First-principles data

Crystal & Space group & Case & Functional & Theoretical band gap [eV] & measured \\
\hline
hexagonal LaCl3 & - & - & DFT-HSE06 & 5.7 & band gap = 7.0 eV \\
SrMg2As2 & P-3m1 & on the lattice of CaMg2As2 & HSEsol & 1.7 & - \\